{"compound": "rhombohedral NaSbF6", "space_group": "R-3, #148", "experimental value": "NaSbF6 (Fm-3m): volume 17.13 Å³/atom (diffraction)", "method": "GGA-PBEsol", "mean atomic volume [Å3/atom]": 16.1}
{"compound": "rhombohedral BiCrO3", "space_group": "R-3c, #167", "experimental value": "BiCrO3 (C2/c): saturation moment per atom 0.01 μB (in a saturating field, approximate weak net moment of antiferromagnet, below 120 K)", "method": "GGA-PBEsol", "remark": "not the ground state", "magnetization M [Bohr magnetons per atom]": 0.60}